DFT results

We ran DFT (LDA) on NiFe in Pm-3m, #221 (2.5 GPa) and found that its cell volume per atom is 10.5 Å³/atom. Measurements on NiFe (P4/mmm) at ambient pressure find a volume of 11.49 Å³/atom (diffraction). When TiMo3CN3 in P3m1 (+1.6% biaxial strain in the (0001) plane, other dimensions held) is calculated with DFT-PBEsol, the N(E) within ~0.2 eV of EF is 0.330 states/eV per atom, the ΔE vs. the undeformed cell is 12.19 meV atom⁻¹ and the average in-plane stress (tensile positive) is 12.16 GPa. We ran DFT-r2SCAN on Co2PtNi5 in P4/mmm, #123 and found that its net magnetization is 1.00 μB/atom. When Ca3AsTaO7 in I4mm, #107 is calculated with DFT-r2SCAN (remark: doubtful), the N(E) within ~0.4 eV of EF is 0.052 states/eV per atom.